DFT results

MACE-MPA-0 (machine-learned potential) gives tetragonal Ga2GeS4 (I-4m2, no. 119) a volume of 20 Å³ per atom.
DFT-PBE predicts that orthorhombic intermetallic PdSn4 (Ccce, no. 68) has a volume of 25 Å³ per atom. In experiments on it, the volume is 23.55 Å³/atom (diffraction).
DFT-PBEsol predicts that trigonal C2NbSi (P3m1, no. 156) ((0001) biaxial strain, ε = -1%) has a volume of 12 Å³ per atom.
MACE-MPA-0 (machine-learned potential) gives CuAgInSn (P3m1) (+1% biaxial strain in the (10-10) plane) a volume of 23 Å³ per atom.
r²SCAN+rVV10 gives tetragonal ordered SrZr0.5Ti0.5O3 (I4/m, no. 87) (at 2 gigapascals) a volume of 13 Å³ per atom.
EAM (force field) predicts that orthorhombic intermetallic Fe2PtPdNi4 (Amm2, no. 38) (uniaxial strain ∥ [001]: -1%) has a volume of 12 Å³ per atom.
MACE-MPA-0 (machine-learned potential) predicts that tetragonal intermetallic TaAl2 (I4_1/amd, no. 141) (at 4 gigapascals) has a volume of 16 Å³ per atom.
DFT (r2SCAN) predicts that MgZnO2 (P4/mmm) has a volume of 10 Å³ per atom.
MACE-MPA-0 (machine-learned potential) predicts that Mn6RuPtN2 (P4/mmm) (+1.5% biaxial strain in the (001) plane) has a volume of 11 Å³ per atom.
PBE+D3(BJ) gives trigonal ordered Ga0.5Al0.5P0.5Sb0.5 (P3m1, no. 156) ((0001) biaxial strain, ε = +1%) a volume of 25 Å³ per atom.
DFT-PBEsol predicts that monoclinic ordered In0.8Al0.2N (C2/m, no. 12) ((001) biaxial strain, ε = -2%) has a volume of 11 Å³ per atom.
PET-MAD-S 1.6 (machine-learned potential) predicts that orthorhombic ordered Hf0.25Zr0.25Ti0.5O2 (Cmm2, no. 35) has a volume of 12 Å³ per atom.
DFT-PBE gives cubic sodium neodymium zirconium oxide (NaNdZr2O6) (Fm-3m, no. 225) a volume of 14 Å³ per atom.
rev-vdW-DF2 gives monoclinic FeNbO2Se2 (P2/m, no. 10) (spins antiparallel between neighbouring (100) planes) a volume of 16 Å³ per atom.
DFT-PBE predicts that orthorhombic Ge2O6Sn (C222, no. 21) has a volume of 19 Å³ per atom.
DFT-PBEsol predicts that orthorhombic intermetallic Cu2CoPtAl4 (Cmmm, no. 65) ((100) biaxial strain, ε = +1%) has a volume of 13 Å³ per atom.